{"compound": "trigonal Nb1 Se2 Te2 W1", "space_group": "P3m1, No. 156", "method": "rev-vdW-DF2", "V/N [Å^3/atom]": 23.7}
{"compound": "IrCoAl2", "space_group": "I4/mmm", "method": "MS2", "V/N [Å^3/atom]": 12.4}
{"compound": "Ni3Tl2S2", "space_group": "R-3m", "system": "+1.5% biaxial strain in the (10-10) plane", "method": "PBEsol", "V/N [Å^3/atom]": 16.8}
{"compound": "rhombohedral Bi2 Fe1 O6 Sc1", "space_group": "R3, No. 146", "system": "+2% biaxial strain in the (0001) plane", "method": "PBE", "V/N [Å^3/atom]": 14.0}
{"compound": "W4SSe6Te", "space_group": "Cm", "system": "-1.5% biaxial strain in the (100) plane", "method": "r2SCAN+D3(BJ)", "V/N [Å^3/atom]": 20.4}
{"compound": "tetragonal Al2 La1 Lu1 O6", "space_group": "P4/mmm, No. 123", "method": "PBE", "V/N [Å^3/atom]": 10.5}
{"compound": "ZnSn3O4", "space_group": "P4mm", "method": "rev-vdW-DF2", "V/N [Å^3/atom]": 17.7}
{"compound": "tetragonal Co1 Hf1 Ni1 Si2", "space_group": "I-4m2, No. 119", "method": "PET-OMat-S (machine-learned potential)", "V/N [Å^3/atom]": 13.4}
{"compound": "Pb3SnS2Se2", "space_group": "Pmmm", "system": "-3% uniaxial strain along [100]", "method": "revPBE", "V/N [Å^3/atom]": 28.5}
{"compound": "hexagonal Cu4 In1", "space_group": "P-6m2, No. 187", "method": "PBEsol", "V/N [Å^3/atom]": 13.7}
{"compound": "monoclinic Ba2 O5 Sb2", "space_group": "P2_1/c, No. 14", "method": "PBE", "V/N [Å^3/atom]": 18.5}
{"compound": "cubic In1 Li2 Ni1", "space_group": "F-43m, No. 216", "method": "MACE-MPA-0 (machine-learned potential)", "V/N [Å^3/atom]": 15.1}
{"compound": "rhombohedral Cl6 Cs2 In1 Li1", "space_group": "R-3m, No. 166", "system": "-1.6% biaxial strain in the (0001) plane", "method": "PET-OMAD-S+D3(BJ) (machine-learned potential)", "V/N [Å^3/atom]": 25.2, "measured": "unstrained Cl6 Cs2 In1 Li1 (R-3m): volume = 28.02 Å³/atom (diffraction)"}
{"compound": "rhombohedral Cd2 Mg1 O5 Zn2", "space_group": "R3m, No. 160", "method": "PBE+D3(BJ)", "V/N [Å^3/atom]": 13.9}
{"compound": "orthorhombic Al1 As3 In2", "space_group": "Imm2, No. 44", "method": "PET-OMat-S (machine-learned potential)", "V/N [Å^3/atom]": 27.4}
{"compound": "trigonal Al3 Pt2", "space_group": "P-3m1, No. 164", "system": "at 16 GPa", "method": "SCAN", "V/N [Å^3/atom]": 14.4}